Computed values

Formula, Symmetry, Case, Theory, Remark, V/N [Å³/atom], experiment
Ba3P, P63/mcm, -, MACE-MPA-0 (machine-learned potential), -, 55.9, -
orthorhombic chromium arsenide, -, (100)-plane biaxial strain: -1.6%, PET-OMat-S (machine-learned potential), -, 14.9, unstrained CrAs (Pnma): volume = 15.57 Å³/atom (diffraction)
TiO2, Fd-3m, -, DFT (PBE), -, 24.7, TiO2 (P42/mnm): volume = 10.41 Å³/atom (diffraction)
ZnS (zinc sulphide), P63mc, (0001)-plane biaxial strain: -1.6%, Stillinger-Weber (force field), -, 19.5, "unstrained ZnS (16-layer polytype, P63mc): volume = 19.78 Å³/atom (diffraction)"
AuCuSn2, P-3m1, -, PET-MAD-S 1.6 (machine-learned potential), -, 20.7, -
alpha-cristobalite germania, P41212, -, DFT (PBEsol), doubtful, 14.9, GeO2 (P42/mnm): volume = 9.26 Å³/atom (diffraction)
EuMg2Sb2, P-3m1, P = 6 GPa, PET-OMat-S (machine-learned potential), -, 26.5, EuMg2Sb2 (P-3m1) at ambient pressure: volume = 29.49 Å³/atom (diffraction)
ordered In0.25Ga0.75N, P3m1, -, DFT (PBEsol), -, 12.3, -
Cd5S2SeTe2, R3m, -, MACE-MPA-0 (machine-learned potential), -, 31.2, -
Ti2HfCN2, Imm2, uniaxial strain ε = -1% along [100], DFT (PBEsol), -, 10.2, -
Ge4S2SeTe, Cm, -1.5% uniaxial strain along [001], DFT (PBEsol), -, 21.8, -
MnCoPtNi, Imma, (001)-plane biaxial strain: -1%, DFT (PBEsol), -, 12.0, -